Computed values

At the HSE06 level, zinc(II) oxide (ZnO) (Pnma) shows an average volume per atom of 12.3 A^3/atom. In the lab, ZnO (P63mc) shows a volume of 11.90 Å³/atom (293 K, diffraction).
At the HSE06 level, O$_2$S$_3$Sb$_2$Sr$_2$ (C2/m) shows an average volume per atom of 22.0 A^3/atom.
At the PET-OMat-S+D3(BJ) (machine-learned potential) level, Mg substituting for Ru in RuAl2 (I4/mmm) (1 in 9) shows an energy of substitution of 3.14 eV.
At the PET-MAD-S 1.6 (machine-learned potential) level, YLuCl5F (I4mm) (remark: doubtful: the cell and its end members may not have kept one structure) shows an alloy formation enthalpy from the Fm$\bar{3}$m parent compounds YLuF$_6$ and YLuCl$_6$ of 11.70 meV atom⁻¹.
At the PBEsol level, CoF$_6$Os (R$\bar{3}$) (remark: doubtful: two programs disagree under PBEsol) shows a Hill-averaged Poisson ratio of 0.052.
At the SCAN+rVV10 level, neutral $\mathrm{N_{i}}$ in Ag$_{14}$GaGe (Amm2) (32-atom supercell) shows a density of states within about 0.4 eV of the Fermi energy of 0.264 states/eV per atom.
At the PET-OMat-S (machine-learned potential) level, the (001) surface of Ni3Cu4 (C2/m) (5.2 Å film) shows a surface formation energy of 1.97 J/m2.
According to r2SCAN+D3(BJ)-ATM, Li$_2$MgO$_4$Ti (I$\bar{4}$m2) has a formation energy of -2.92 eV atom⁻¹.
According to r²SCAN, Ba3Sr3Ca8 (P-1) has a lattice parameter along the a axis of 5.859 angstrom, a lattice parameter b of 11.01 angstrom and a unit-cell edge length c of 12.45 angstrom.
According to PBEsol, MgPPd$_3$ (P$\bar{1}$) has a density of states within about 0.4 eV of the Fermi energy of 0.413 states/eV per atom.
According to PBEsol, $\mathrm{Pb_{Mn}}$ in L21 AlCo$_2$Mn (1 out of 8) has an energy of substitution of 2.45 eV.
According to SevenNet-l3i5+D3(BJ) (machine-learned potential), TiSi4C5 (Cm) has a G$_{VRH}$ of 90.61 GPa, a VRH Young's modulus of 235.9 GPa and a Hill-averaged Poisson ratio of 0.302.
At the r²SCAN level, C substituting for N in Ti2InN (R3m) (1 in 7) shows a lattice parameter along the a axis of 3.076 angstrom, a unit-cell edge length c of 21.13 angstrom, an average of the 6 shortest interatomic distances from the doping site of 2.112 angstrom and a ΔV$_{atom}$/V$_{atom}$ of 0.794 %.
At the r2SCAN+rVV10 level, the (100) surface plane of KAg2PSe4 (I-42m) (10.3 Å thick) shows an ionisation energy of 4.78 eV.
At the PBEsol level, Ge substituting for B in GaBNP (Pmc21) (1 in 8) shows an energy of substitution of 1.81 eV.
At the rev-vdW-DF2 level, Be$_3$S$_2$Se (C2/m) shows a harmonic average of the effective mass of holes over crystal directions of 0.778 m₀, a G$_{VRH}$ of 21.67 GPa, a VRH Young's modulus of 54.97 GPa, a max. Γ phonon freq. (computed cell) of 603.1 1/cm, an alloy formation enthalpy from the P$\bar{3}$m1 parent compounds BeSe and BeS of 3.219 meV atom⁻¹ and a Hill-averaged Poisson ratio of 0.268.
According to PBEsol+DMFT, CoFeHf$_2$Ni$_5$ (P$\bar{1}$) has a max. long-lived d moment (PM state) of 1.553 μB and a largest instantaneous d-shell moment m$_{inst}$ of 2.193 μB.
At the PBEsol+DMFT level, a (001) thin film of Pd$_8$PtSn$_2$ (slab thickness of about 12 Å, surface indexed in the ordered cell) shows a max. long-lived d moment (PM state) of 0.069 μB, a largest instantaneous d-shell moment m$_{inst}$ of 0.684 μB and a quasi-particle mass in units of the bare band mass of 1.049.
At the r²SCAN level, $\mathrm{Te_{As}}$ (site 5 of 6) in As$_6$In$_7$Sb (P1) (1 out of 12) (remark: doubtful) shows an energy of substitution of 0.44 eV.
At the r²SCAN level, the (110) surface plane of NiSc (Pm$\bar{3}$m) (slab thickness = 13.3 Å) shows a WF of 3.59 eV.
According to WC, Pd5Au2Ag (Pbam) has a density of states within about 0.4 eV of the Fermi energy of 1.114 states/eV per atom.
At the PET-MAD-S 1.6 (machine-learned potential) level, HfS$_2$Sn (R$\bar{3}$m) shows an average volume per atom of 23.6 A^3/atom.
According to PBEsol, Al$_3$In$_2$P$_3$Sb$_2$ (R3m) has an average volume per atom of 25.7 A^3/atom.
At the r²SCAN level, $\mathrm{Bi_{Sb}}$ in Co$_3$La$_3$Sb (P6$_3$/m) (1 out of 4) shows an average of the 9 shortest interatomic distances from the doping site of 3.515 angstrom and a ΔV$_{atom}$/V$_{atom}$ of 1.035 %.
At the r²SCAN level, the (110) surface plane of HfPd$_4$Zn$_5$ (P4/mmm) (slab thickness = 6.5 Å) shows a surface formation energy of 1.40 J/m2.
According to PBEsol, Mg2PdO4 (Cmmm) has a formation energy of -1.83 eV atom⁻¹.
According to r²SCAN, neutral $\mathrm{Hf_{i}}$ in Ca$_2$Ga$_3$HfPt$_4$ (P$\bar{4}$m2) (30-atom supercell) has a density of states within about 0.4 eV of the Fermi energy of 0.473 states/eV per atom.
At the r²SCAN level, $\mathrm{Al_{In}}$ in AgInSTe (I2$_1$2$_1$2$_1$) (1 out of 8) shows a lattice parameter along the a axis of 6.062 angstrom, a lattice parameter b of 6.324 angstrom, a unit-cell edge length c of 11.89 angstrom, an average of the 4 shortest interatomic distances from the doping site of 2.454 angstrom and a ΔV$_{atom}$/V$_{atom}$ of -1.526 %.
According to OFR2, $\mathrm{Re_{W}}$ (site 1 of 3) in Rh$_5$W$_3$ (Amm2) (1 out of 12) (remark: doubtful: it includes the strain energy of another functional's geometry) has an energy of substitution of 0.26 eV.
According to HSE06, neutral $\mathrm{V_{Sr}}$ in BPPt$_6$Sr$_2$ (R$\bar{3}$m) (pure-element reservoirs, 30-atom supercell) (remark: doubtful: it includes the strain energy of another functional's geometry) has a formation energy of 3.96 eV.
According to PBEsol, $\mathrm{As_{Al}}$ (next to 3 C) in Al$_6$C$_3$N$_2$ (R$\bar{3}$m) (1 out of 18) has an energy of substitution of 3.24 eV.
At the vdW-DF3-opt1 level, the (11$\bar{2}$0) surface plane of BaGeO$_6$Os (P312) (slab thickness = 7.7 Å) (remark: doubtful: it includes the strain energy of another functional's geometry) shows a surface formation energy of 0.65 J/m2.